monoclinic Cu2GeS3 by r2SCAN+rVV10 => longitudinal velocity of sound 5.46 km/s, transverse elastic wave velocity 2.85 km/s, Debye temperature 358 K; vs expt.: longitudinal speed of sound = 5.66 km/s (298 K, ultrasonic), Debye temperature = 254 K (300 K)
chalcopyrite CuAlS2 (I-42d), on the r2SCAN structure by DFT-HSE06 => calculated direct band gap 3.16 eV; vs expt.: band gap = 3.5 eV (optical absorption and thermoreflectance)
orthoferrite SmFeO3 (Pnma) by HSE06+D3 => formation enthalpy -2.80 eV per atom; vs expt.: formation enthalpy = -1355 kJ/mol (298.15 K, solid-state electrochemical cells and DSC)
gamma-InSe by revPBE (remark: it relaxed far from the starting structure) => formation enthalpy -0.53 eV per atom; vs expt.: formation enthalpy = -118 kJ/mol (rhombohedral, 298 K)
YbAl2 (Fd-3m) by r2SCAN+rVV10 => cohesive energy 3.75 eV per atom
beta-AgI (P6_3mc, No. 186), cell and ions relaxed in r2SCAN+rVV10 by r2SCAN+rVV10 with independent particles and HSE06's gap, where absorption reaches 1 per μm => calculated optical gap E_opt 2.57 eV; vs expt.: band gap = 2.8 eV (wurtzite, 300 K)
orthorhombic NbCsB2O6 (Pmn2_1, No. 31), geometry optimized with r2SCAN by mTASK => calculated band gap 4.61 eV
half-Heusler BiPdGd by DFT-HSE06 => calculated direct band gap 0.40 eV; vs expt.: band gap = 0.07 eV (polycrystal, thermal activation of resistivity above room temperature)
orthorhombic potassium copper thorium sulfide K3Cu3Th2S7 (Cmcm, No. 63) by rev-vdW-DF2 => mean atomic volume 23.2 Å^3/atom; vs expt.: K3Cu3Th2S7 (Pbcn): volume = 23.32 Å³/atom (273 K, diffraction)
rhombohedral Na3Li(SO4)2·6H2O (R3c, No. 161) by r2SCAN+D4 => bulk modulus 36 GPa
tetragonal intermetallic Sc2Co (I4/mcm, No. 140) by RPBE => Sc spin moment 0.00 Bohr magnetons, Co spin moment 0.00 Bohr magnetons
rhombohedral B4C by r2SCAN+D4 => longitudinal velocity of sound 14.0 km/s, transverse elastic wave velocity 8.70 km/s, Debye temperature 1465 K; vs expt.: longitudinal speed of sound = 13780 m/s (rhombohedral, 300 K, near B4C), transverse speed of sound = 8.7 km/s (typical polycrystalline ceramic, density 2.52 g/cm3), Debye temperature = 1300 K (rhombohedral)